First-principles data

At the HSE06 level, Mg₂N₂Zn [P3m1] shows a volume of 11.3 Å³ per atom.

At the r²SCAN level, AgF₇InNa₂ [Imma] shows a volume of 14.7 Å³ per atom.

According to r²SCAN, MoOsTaV [P4/nmm] has a volume of 15.1 Å³ per atom.

At the PBE level, LiNi₇ [Fm3̄m] shows a volume of 10.8 Å³ per atom.

In experiments on IrLuSi (Pnma), the volume is 16.97 Å³/atom (diffraction). At the PBE level, IrLuSi [Pnma] shows a volume of 17.3 Å³ per atom.

In experiments on BaAl2O4 (P6322), the volume is 14.88 Å³/atom (diffraction). According to PBE, barium monoaluminate (BaAl₂O₄) [I4̄] has a volume of 16.3 Å³ per atom.

At the r²SCAN+rVV10 level, ClO₂Pa [P6₃/mmc] shows a volume of 16.9 Å³ per atom.

According to PBE, Li6B5 [P-6m2] has a volume of 9.9 Å³ per atom.

At the HSE06+D3 level, BeFI [Cmc2₁] shows a volume of 22.1 Å³ per atom.

At the r²SCAN level, Fe₂KRb₂S₄ [Cmcm] shows a volume of 27.4 Å³ per atom.

At the r²SCAN level, Hf4Mo3Al5 [P-6m2] shows a volume of 17.4 Å³ per atom.

At the r²SCAN level, NaTcSi2O6 [C2/c] shows a volume of 10.9 Å³ per atom.

According to r²SCAN, NaMnCrCl6 [R3] has a volume of 22.6 Å³ per atom.

According to r²SCAN, N₂RuTa₂ [I4/mmm] has a volume of 11.4 Å³ per atom.

According to r²SCAN, Ba₃S₇SiSn [P6₃] has a volume of 30.3 Å³ per atom.

According to r²SCAN+rVV10, CdSnSCl2 [Cmcm] has a volume of 24.6 Å³ per atom.